Calculated properties

Compound & Symmetry & Case & Theory & Remark & Computed energy band gap [eV] & lab value \\
\hline
Tl$_3$Ca & Pm-3m & (111) surface plane, 5.5 Å thick & HSE & - & 0.0 & bulk Tl3Ca (Pm-3m): band gap 0 eV (a metal, no gap) \\
Zn$_2$Ni$_3$La & - & film with its surfaces parallel to the (110) planes, thickness ≈ 12 Å, indices referred to the ordered cell, Co substituted for the outermost Ni & HSE12 & - & 0.0 & - \\
ordered In$_{0.5}$Ga$_{0.5}$Se & Pmn2$_1$ & - & GW (G0W0 from PBE) & - & 1.2 & - \\
PdNb$_2$S$_6$ & C2/m & - & optB88-vdW & - & 0.0 & - \\
Ag$_2$SiSeTe$_2$ & Cmc2$_1$ & - & r²SCAN & - & 0.6 & - \\
In3B2PAs4 & Imm2 & (100) surface, 3.8 Å film & r²SCAN & - & 0.4 & - \\
Sc$_5$GeSe$_5$ & C2/m & - & HSE12s & - & 0.0 & - \\
Zr$_3$N$_2$ & R3m & (11-20) surface plane, 6.4 Å thick & HISS & - & 0.0 & - \\
AlWTi$_2$ & Fm-3m & (110) surface plane, 11.1 Å thick & r2SCAN+SOC & - & 0.0 & - \\
Co$_2$ZrMg & Fm-3m & - & HSEsol+SOC & - & 0.0 & - \\
AlCu$_2$BSe$_4$ & I-4 & - & HSE & - & 2.6 & - \\
Ti2RuFe2IrGa2 & P-4m2 & - & OFR2 & - & 0.0 & - \\
SeS$_3$ & P1 & - & revM11 & - & 6.8 & - \\
ZnSe & R-3m & - & DFT-LDA & - & 1.2 & ZnSe (F-43m): band gap 2.71 eV (direct) \\
CoTi$_2$ & I4/mmm & - & HSE & - & 0.0 & CoTi2 (Fd-3m): band gap 0 eV (a metal, no gap) \\
HgLi$_2$SiSe$_4$ & I-42m & (100) surface plane, 14.3 Å thick & HSE12 & - & 2.0 & - \\
MnMgF$_4$ & C2/c & (001) surface plane, 5.5 Å thick & HSE & - & 5.1 & - \\
Al$_3$Ag$_5$ & R3m & (11-20) surface plane, 4.4 Å thick & HISS & - & 0.0 & - \\
PbGaZn$_2$Sr & Fmm2 & - & MS-PBEl & - & 0.0 & - \\
W2Mo3S9Se & Cm & sheet, 2 layers & rVV10 & - & 1.1 & - \\
Sr2TiPtO6 & I4/m & (100) surface, 11.0 Å film & HSE & - & 2.2 & - \\
SnRu$_2$Mg$_2$ & - & film with its surfaces parallel to the (100) planes, thickness ≈ 10 Å, indices referred to the ordered cell, Zn substituted for the outermost Mg & HSE & - & 0.0 & - \\
GaTi$_2$ & Cmcm & - & HSE & - & 0.0 & - \\
vacancy-ordered double perovskite cesium hexabromotellurate(IV) & Fm-3m & (111) surface plane, 6.3 Å thick & DFT-LDA & - & 2.4 & bulk Cs2TeBr6 (Fm-3m): optical gap 1.9 eV (powder, absorption edge) \\
VSiO$_3$ & C2/c & (001) surface plane, 5.0 Å thick & r²SCAN & not the ground state & 0.5 & - \\
ordered YTe$_{0.5}$Se$_{0.5}$ & P6$_3$/mmc & (11-20) surface plane, 6.1 Å thick & GGA-PBEsol & - & 0.0 & - \\
Y$_5$SiSe$_4$ & I4/m & (100) surface plane, 13.6 Å thick & HSE & - & 0.0 & - \\
CoFe$_7$ & P-6m2 & (11-20) surface plane, 6.1 Å thick & GGA-PBEsol & doubtful & 0.0 & - \\
Co$_5$Ir & P-62m & (10-10) surface plane, 15.1 Å thick & HSE & - & 0.0 & - \\
ordered IrIn$_{0.2}$Ga$_{0.8}$ & P4/mmm & (110) surface plane, 8.5 Å thick & vdW-DF2 & - & 0.0 & - \\
HfSi2C3 & Imm2 & (100) surface, 9.6 Å film & HISS & - & 2.0 & - \\
Ca$_3$PBr$_3$ & Pm-3m & - & LC-ωPBE & - & 7.3 & - \\